Calculated properties

smithsonite (ZnCO₃), biaxially strained by +1.6% in the (0001) plane; r2SCAN; cell volume per atom 9.5 Å^3/atom; vs expt.: unstrained ZnCO3 (R-3c): volume 9.39 Å³/atom (diffraction)
Zn₅SeTe₄ [Imm2, #44], biaxially strained by +1.5% in the (001) plane; PBE; calculated Eg 1.01 eV
SnGePb₃ [R3m, #160]; LDA; cell volume per atom 33.2 Å^3/atom
SiSn [Fm-3m]; MS2; electronic density of states near the Fermi level (within about 0.2 eV) 0.527 states/eV per atom; Fermi-surface average of vF 12.72 10⁵ m/s
BaSrF4 [P4/nmm], -0.5% biaxial strain in the (001) plane; LDA; calculated Eg 6.68 eV
BaSr2Ti3O9 [P-3m1], +0.5% biaxial strain in the (0001) plane; mBJ (remark: doubtful: the result may have an error that comes from the set-up or the analysis); average electron effective mass 0.79 m0
KLaZr₂O₆ [Pmm2, #25]; PBEsol (remark: doubtful); directional harmonic mean hole mass ⟨1/mh*⟩⁻¹ 2.086 m0
Na₂AgCuO₄ [Amm2, #38], biaxially strained by +0.5% in the (100) plane; SevenNet-0 (machine-learned potential); energy relative to the unstrained structure 0.189 meV/atom; mean in-plane stress σ∥ (positive = tensile) 0.399 GPa
rhombohedral BiFeO₃ [R3c, #161], biaxially strained by +3% in the (0001) plane; PBE; cell volume per atom 13.3 Å^3/atom; vs expt.: unstrained BiFeO3 (R3c): volume 12.36 Å³/atom (296 K, diffraction)
YSc₂InN₄ [I4/mmm, #139], +2.25% [100] uniaxial strain; optB88-vdW; energy relative to the unstrained structure 4.947 meV/atom; uniaxial tensile stress (negative in compression) 5.294 GPa
TiAl [P-6m2, #187], biaxially strained by -2% in the (0001) plane; MACE-MPA-0 (machine-learned potential); lowest optical-branch frequency at the BZ center (negative for an imaginary mode) 158.2 cm-1
RuBi2 [Pnnm]; PET-MAD-S 1.6 (machine-learned potential); cell volume per atom 24.0 Å^3/atom
YSc₃Al₂N₆ [Cm, #8], -1.5% [001] uniaxial strain; PET-MAD-S 1.6 (machine-learned potential); cell volume per atom 11.3 Å^3/atom
Sn₂GeSiO₈ [Cmm2, #35]; revPBE; average electron effective mass 0.20 m0
Mg4TeSeS2 [Cm]; HSE06; calculated direct gap Eg,dir 2.891 eV
wurtzite CdSe, biaxially strained by -1.6% in the (0001) plane; PBEsol; unit-cell edge length a 4.239 Å; unit-cell parameter c 7.134 Å; density 5.725 g/cm^3; average nearest-neighbor distance 2.620 Å; shortest Se–neighbor distance in the first coordination shell 2.620 Å; largest Se–ligand distance in the first coordination shell 2.632 Å; vs expt.: unstrained CdSe (P63mc): a = 6.05 Å, density 5.74 g/cm³ (300 K)